Calculated properties

monoclinic CoC2N2S2 in C2/m, #12 / HSE06 hybrid DFT / computed max. energy gap near E_F 1.751 eV / computed ε(lowest unoccupied) − ε(highest occupied) 1.751 eV / maximum local spin moment 0.909 μB; vs experiment: band gap 3.2 eV (powder, diffuse reflectance), ordered moment 3.018 μB (for Co, 1.5 K, powder neutron diffraction)
tetragonal Ga2S2Te in I4_1md, #109, V_Te×, calculated in a cell of 30 atoms / HSE06@PBE / computed max. energy gap near E_F 2.648 eV / computed ε(lowest unoccupied) − ε(highest occupied) 2.648 eV
ZrTiO4 in P21/m, neutral O vacancy (site 3 of 4), 24-atom cell / DFT (PBE) / computed max. energy gap near E_F 2.825 eV / computed ε(lowest unoccupied) − ε(highest occupied) 0.697 eV; vs experiment: undoped ZrTiO4 (alloy, Pbcn): band gap 3.65 eV (diffuse reflectance at room temperature)
W2SSe3 in P3m1, neutral S vacancy, 24-atom cell / HSE06 hybrid DFT / computed max. energy gap near E_F 0.891 eV / computed ε(lowest unoccupied) − ε(highest occupied) 0.891 eV
trigonal Ta2NiBa3O9 in P-3m1, #164 / rSCAN / computed max. energy gap near E_F 2.952 eV / computed ε(lowest unoccupied) − ε(highest occupied) 2.952 eV
zinc-blende ZnO, V_O×, calculated in a cell of 32 atoms / HSE06@PBE / computed max. energy gap near E_F 2.591 eV / computed ε(lowest unoccupied) − ε(highest occupied) 2.591 eV; vs experiment: undoped ZnO (zinc blende, F-43m): band gap 3.27 eV
rhombohedral AlGaInScS6 in R3, #146, Sn_Ga, substitution level 1/4 / WC / computed max. energy gap near E_F 0.964 eV / computed ε(lowest unoccupied) − ε(highest occupied) 0.000 eV
trigonal Ge2Si in P3m1, #156 / PBE0@PBE / computed max. energy gap near E_F 1.604 eV / computed ε(lowest unoccupied) − ε(highest occupied) 1.604 eV